First-principles data

Calculations on CdMnSeTe (space group R3m) with LDA (remark: not the ground state) yield a calculated band gap of 0.30 eV.
Calculations on marcasite-type As2Ru (under uniaxial strain of -0.75% in the [010] direction) with PBEsol yield a calculated band gap of 0.45 eV. Measurements on unstrained As2Ru (Pnnm) find a band gap of 0.8 eV (powder, 300 K, optical reflectance).